When Al4NSb3 (Cmmm) is calculated with DFT (r2SCAN) (remark: doubtful), the electronic density of states near the Fermi level (within about 0.2 eV) is 0.356 states/eV per atom. When Hf3VO8 (Pmmm) is calculated with DFT (PBEsol), the mass density is 9.782 g/cm3, the average nearest-neighbor distance ⟨dNN⟩ is 2.113 angstrom, the a-axis length is 3.504 angstrom, the lattice parameter b is 4.945 angstrom, the c lattice constant is 7.000 angstrom and the average V-site bond length (8 nearest neighbors) is 2.092 angstrom. When Cs2NaAlCl6 (Fm-3m) is calculated with LAK, the volume is 27 Å³ per atom. We ran DFT (PBEsol) on Au3Ag3Sn2 (Pm) ([001]–[010] shear strain: +4.5%) and found that its average nearest-neighbor distance ⟨dNN⟩ is 2.847 angstrom, its minimum first-shell distance around Sn is 2.880 angstrom and its maximum distance from Sn to its first-shell neighbors is 3.140 angstrom. When Cd5SeTe4 (I4/mmm) (uniaxial strain ∥ [110]: +1%) is calculated with DFT (PBEsol), the volume is 26 Å³ per atom. We ran vdW-DF-cx on SrTl (Pm-3m) and found that its electronic density of states near the Fermi level (within about 0.2 eV) is 0.578 states/eV per atom, its mean Fermi velocity ⟨vF⟩ is 7.713 10⁵ m/s, its direction-averaged Drude plasma frequency is 5.514 eV and its orientation-averaged ρλ product is 13.74 10⁻¹⁶ Ω m². When Al4PSb3 (Pmm2) is calculated with DFT (PBEsol), the calculated bandgap energy is 0.5 eV. We ran HSE06@PBE on HfSn2SiO8 (Cmmm) (ε_biax = +3% in the (001) plane, all other strains zero) and found that its calculated Eg (direct) is 3.513 eV. We ran GW (G₀W₀@PBE) on w-BN (P63mc) (-2% biaxial strain in the (10-10) plane) and found that its calculated bandgap energy is 6.8 eV. When unstrained BN (hexagonal, P63/mmc) is measured, the band gap is 5.95 eV. When InGa3Al2N6 (Cm) is calculated with PET-OMat-S+D3(BJ) (machine-learned potential), the shear modulus (VRH average) is 99.34 GPa and the aggregate Young's modulus Y (VRH) is 250.2 GPa. We ran DFT (PBEsol) on vacancy-ordered double perovskite Cs2SnCl6 (+1% biaxial strain parallel to (001)) (remark: without LO-TO splitting) and found that its top zone-centre optical mode is 283 cm^-1. When unstrained Cs2SnCl6 (vacancy-ordered double perovskite, Fm-3m) is measured, the highest zone-centre phonon is 308 cm⁻¹ (powder, Raman spectroscopy). We ran DFT (r2SCAN) on CdIn2GeO6 (P-6m2) and found that its a-axis length is 3.482 angstrom, its c lattice constant is 12.43 angstrom, its mass density is 6.500 g/cm3 and its average nearest-neighbor distance ⟨dNN⟩ is 1.986 angstrom. We ran rev-vdW-DF2 on AlB3N2P2 (Pmm2) and found that its hole effective mass mh* harmonically averaged over directions is 0.373 m_0. When MoRuNi2 (Pmmm) is calculated with DFT-LDA, the electronic density of states near the Fermi level (within about 0.4 eV) is 1.204 states/eV per atom. When PbGeSi10 (Cm) is calculated with MACE-MPA-0 (machine-learned potential), the shear modulus (VRH average) is 37.46 GPa, the aggregate Young's modulus Y (VRH) is 96.24 GPa, the Poisson's ratio νH in the Hill approximation is 0.285, the longitudinal wave velocity of the polycrystalline aggregate is 5.948 km s⁻¹, the S-wave velocity of the polycrystalline material is 3.264 km s⁻¹ and the elastic-constant Debye temperature TD is 386.2 K. We ran WC on rocksalt ScN (Fm-3m) and found that its Poisson's ratio νH in the Hill approximation is 0.188, its longitudinal wave velocity of the polycrystalline aggregate is 9.965 km s⁻¹, its S-wave velocity of the polycrystalline material is 6.177 km s⁻¹ and its elastic-constant Debye temperature TD is 906.9 K. Experimentally, it has a Debye temperature of 721 K. When BaCaTi2O6 (P4/mmm) (ε_biax = +1.5% in the (001) plane, all other strains zero) is calculated with DFT (PBEsol), the me* is 0.56 m_0. When a sheet of Ti4SeS7 (uniaxial ε = +0.75% along the shortest lattice translation) is calculated with DFT (r2SCAN) (remark: doubtful: the cells may differ in a second way, such as a distortion that only some of them made, so their differences needn't come from the stated change), the EA is 5.7 eV. When W2S3Se (P-6m2) (P-6m2 order with 15% unlike pairs) is calculated with hybrid DFT (HSE06) (remark: doubtful: it includes the strain energy of another functional's geometry), the relative energy vs. P3m1 ordering is 1.733 meV per atom. We ran HSE06@PBE on KBiZr2O6 (Pmm2) (pressurized to 5 GPa) and found that its calculated bandgap energy is 4.9 eV. When zincblende SiC is calculated with HSE06@PBE, the calculated bandgap energy is 2.3 eV. As measured, SiC (F-43m) has a band gap of 2.2 eV (3C, 298 K). When antiperovskite Fe3ZnC is calculated with DFT (PBE), the electronic density of states near the Fermi level (within about 0.2 eV) is 0.685 states/eV per atom, the spin polarization around the Fermi energy is -72.02 % and the largest on-site spin moment is 1.413 μB. When Al4SbPAs2 (Pm) (-2% biaxial strain parallel to (001)) is calculated with DFT (PBEsol) (remark: without LO-TO splitting), the top zone-centre optical mode is 411 cm^-1. When Ti7NiSi8 (Cm) (+0.8% biaxial strain parallel to (100)) is calculated with DFT (PBEsol), the maximum distance from Si to its first-shell neighbors is 2.798 angstrom and the εzz (z normal to the (100) plane) is -0.610 %. When Nb2CN (Imma) is calculated with DFT (PBEsol), the electronic density of states near the Fermi level (within about 0.4 eV) is 0.367 states/eV per atom and the relative energy vs. P4/mmm ordering is -13.83 meV per atom. We ran optB86b-vdW on In3AlGa2P6 (P31m) (+2% biaxial strain parallel to (0001)) and found that its hole effective mass mh* harmonically averaged over directions is 0.220 m_0. When IrNi5Cu2Al8 (Cmmm) (+2.4% uniaxial strain along [100], other dimensions held) is calculated with DFT (PBE), the electronic density of states near the Fermi level (within about 0.4 eV) is 0.373 states/eV per atom. We ran PET-MAD-S 1.6 (machine-learned potential) on TaNbCN (P-6m2) (-2% biaxial strain parallel to (0001)) and found that its volume is 11 Å³ per atom. When Ti2N (R-3m) is calculated with SCAN, the electronic density of states near the Fermi level (within about 0.2 eV) is 0.754 states/eV per atom and the mean Fermi velocity ⟨vF⟩ is 3.244 10⁵ m/s. When CaAu2Si2 (I4/mmm) is calculated with DFT (PBEsol), the ρλ product along [001] is 12.57 10⁻¹⁶ Ω m². We ran PBE0 on SnSi2Ge3 (I-4m2) and found that its calculated Eg (direct) is 1.399 eV. When Nb2TiO6 (P-3m1) is calculated with r2SCAN+rVV10, the net magnetic moment μ is 0.1 Bohr magnetons per atom.